First-principles data

[PW91] CsCrP2Te7 (C2): calculated bandgap = 0.3 eV
[HSE06@PBE] Hf2ZrS5Se (Cm), sheet, 2 layers: calculated bandgap = 1.7 eV
[WC] Ga2AlNP2 (P3m1): calculated bandgap = 0.0 eV
[DFT (LDA)] SiH (P-3m1), 2D slab, thickness of 4 layers: calculated bandgap = 1.9 eV
[LAK] ZrSiS(100) (P4/nmm), 10.5 Å thin film: calculated bandgap = 0.0 eV [lab value: bulk ZrSiS (tetragonal layered, P4/nmm): band gap = 0 eV (metallic, no gap)]
[DFT (PBEsol)] anti-ThCr2Si2-type La2BiO2(101), 11.6 Å thin film: calculated bandgap = 0.0 eV
[hybrid DFT (HSE06)] Sb2STe2, 2D slab: calculated bandgap = 1.2 eV
[HSE06@PBE] hexagonal diamond Si (P63/mmc), (11-20) surface, 7.7 Å film, hydrogen-capped: calculated bandgap = 2.3 eV [lab value: bulk Si (4H, P63/mmc): optical gap = 1.2 eV (single crystal)]
[PBE+D4] BiSb3SeTe5(010) (Cm), 6.4 Å thin film: calculated bandgap = 0.0 eV
[DFT (PBE)] RuRh (R-3m), (11-20) surface, 5.3 Å film: calculated bandgap = 0.0 eV
[HSE06@PBE] K2Au2GeSe4 (Fddd): calculated bandgap = 2.0 eV
[DFT (r2SCAN)] PdPb2(101) (I4/mcm), 6.8 Å thin film: calculated bandgap = 0.0 eV [lab value: bulk PdPb2 (I4/mcm): band gap = 0 eV (a metal, no gap)]
[WC] ZrTi2(10-10) (P6/mmm), 4.0 Å thin film: calculated bandgap = 0.0 eV
[PBE+D3(BJ)] 3C-SiC(110) (F-43m), 9.2 Å thick hydrogen-passivated film: calculated bandgap = 2.0 eV [lab value: bulk SiC (β (cubic, 3C), F-43m): band gap = 2.3 eV]
[HSE06@PBE] Cs2Au2Br3Cl3 (Fmm2), (110) surface, 12.0 Å film (remark: doubtful: the k-mesh, or the interpolation on it, may be too coarse): calculated bandgap = 2.1 eV
[RPBE] hexagonal MoP(11-20), 6.4 Å thin film: calculated bandgap = 0.0 eV [lab value: bulk MoP (P-6m2): band gap = 0 eV (a metal, no gap)]